Computed values

At the r2SCAN+rVV10 level, monoclinic Ta3GdO9 (P21/m) shows an enthalpy of formation of -3.34 eV/atom. According to r2SCAN, hexagonal LiNaCO3 (P-62m) has an enthalpy of formation of -1.94 eV/atom. According to HSE06, triclinic Ti3MgLa2Ca2O12 (P1) has an enthalpy of formation of -3.32 eV/atom. At the r2SCAN level, GaTa4Se8 (F-43m) shows an enthalpy of formation of -0.88 eV/atom. According to r2SCAN, hexagonal Be2Zr (P6/mmm) has an enthalpy of formation of -0.19 eV/atom. At the r2SCAN level, Cu2ZnSnSe2S2 (C2) shows an enthalpy of formation of -0.52 eV/atom. At the r2SCAN+rVV10 level, rhombohedral In17PtSe27 (R3) shows an enthalpy of formation of -0.64 eV/atom. According to r2SCAN+rVV10, Ca3CuAg2 (Pnma) has an enthalpy of formation of -0.20 eV/atom. When Ni3TeO6 (R3) is measured, the formation enthalpy is -1265 kJ/mol (powder, 298 K, transpiration vapour pressure). At the r2SCAN level, rhombohedral Ni3TeO6 (R3) shows an enthalpy of formation of -1.18 eV/atom. According to r2SCAN, tetragonal Pt6ScSb (P4/mmm) has an enthalpy of formation of -0.66 eV/atom. According to r2SCAN, PaTc2Sn (Fm-3m) has an enthalpy of formation of -0.24 eV/atom. According to r2SCAN+rVV10, HgZn2Te2S (Cmc21) has an enthalpy of formation of -0.48 eV/atom. At the PBEsol level, Y16PdAl15O48 (P-1) shows an enthalpy of formation of -3.33 eV/atom. According to HSE06+D3, tetragonal GaMgAgTe3 (P-4) has an enthalpy of formation of -0.51 eV/atom. According to r2SCAN, orthorhombic PrGeSi (Imma) has an enthalpy of formation of -0.65 eV/atom. At the r2SCAN+rVV10 level, hexagonal Pd5Y3 (P-62m) shows an enthalpy of formation of -0.89 eV/atom. According to HSE06+D3, orthorhombic AsSO4F3 (P212121) has an enthalpy of formation of -1.56 eV/atom. According to r2SCAN, tetragonal ordered CdSe0.8S0.2 (I-4m2) has an enthalpy of formation of -0.77 eV/atom. At the r2SCANh level, monoclinic ordered Mg0.0625Zn0.9375O (Cm) shows an enthalpy of formation of -1.74 eV/atom. According to r2SCAN, Ca3Ga3NbSi2O14 (P321) has an enthalpy of formation of -2.87 eV/atom. At the r2SCAN level, tetragonal InAg2BSe4 (I-4) shows an enthalpy of formation of -0.33 eV/atom. At the r2SCAN level, trigonal ordered Li2Zr0.5Ti0.5N2 (P-3m1) shows an enthalpy of formation of -1.24 eV/atom. At the r2SCAN level, triclinic V7CrCa12O32 (P1) shows an enthalpy of formation of -3.04 eV/atom. At the HSE06 level, Cs2S3 (Cmc21) shows an enthalpy of formation of -0.90 eV/atom.